{"compound": "FePtPdNi", "space_group": "Pmmm", "system": "biaxially strained by -2.4% in the (001) plane", "method": "EAM (force field)", "volume [Å³/atom]": 12.6}
{"compound": "TiNb₄Ru₅", "space_group": "P4/mmm", "method": "PET-OMAD-S (machine-learned potential)", "volume [Å³/atom]": 15.2}
{"compound": "NiSiN2", "space_group": "P3m1", "method": "MACE-MPA-0 (machine-learned potential)", "volume [Å³/atom]": 10.0}
{"compound": "B₂Al₃AsSb₄", "space_group": "Imm2", "method": "PBE", "volume [Å³/atom]": 24.1}
{"compound": "B27 FeB", "system": "biaxially strained by -1.6% in the (001) plane", "method": "PBEsol", "volume [Å³/atom]": 7.7, "measured": "unstrained FeB (Pnma): volume 8.23 Å³/atom (300 K, diffraction)"}
{"compound": "beta-Ti", "method": "PBEsol", "volume [Å³/atom]": 16.5, "measured": "volume 17.68 Å³/atom (298 K, diffraction)"}
{"compound": "CdGe₂I₆", "space_group": "P3̄m1", "method": "LDA", "volume [Å³/atom]": 33.3}
{"compound": "Fe2PtPdNi8", "space_group": "Pm", "system": "-1.5% uniaxial strain along [001]", "method": "SevenNet-l3i5 (machine-learned potential)", "volume [Å³/atom]": 11.7}
{"compound": "ZrSnHf₂Si₂O₁₂", "space_group": "C2", "system": "-3% uniaxial strain parallel to [010]", "method": "LDA", "volume [Å³/atom]": 19.8}
{"compound": "Zn₃SSeTe", "space_group": "P3m1", "system": "biaxially strained by +3% in the (112̄0) plane", "method": "SevenNet-l3i5 (machine-learned potential)", "volume [Å³/atom]": 25.2}
{"compound": "Sn6Ge3Si", "space_group": "R3m", "system": "-0.8% biaxial strain in the (0001) plane", "method": "MACE-MPA-0 (machine-learned potential)", "volume [Å³/atom]": 29.8}
{"compound": "MgSiAs₂", "space_group": "R3̄m", "method": "PBE", "volume [Å³/atom]": 19.3}
{"compound": "GaS", "space_group": "R3̄m", "method": "LDA", "volume [Å³/atom]": 20.9, "measured": "GaS (P63/mmc): volume 21.57 Å³/atom (diffraction)"}
{"compound": "hexagonal Ni₂In", "system": "at a pressure of 16 GPa", "method": "MACE-MPA-0 (machine-learned potential)", "volume [Å³/atom]": 12.8, "measured": "Ni2In (P63/mmc) at ambient pressure: volume 13.56 Å³/atom (diffraction)"}
{"compound": "NiS", "space_group": "Fm-3m", "system": "+1.5% uniaxial strain along [111]", "method": "PET-OMat-S (machine-learned potential)", "volume [Å³/atom]": 13.2, "measured": "unstrained NiS (R3m): volume 14.02 Å³/atom (diffraction)"}
{"compound": "WMoS4", "space_group": "P-6m2", "system": "+2% uniaxial strain along [11-20]", "method": "PET-OMAD-S+D3(BJ) (machine-learned potential)", "volume [Å³/atom]": 16.6}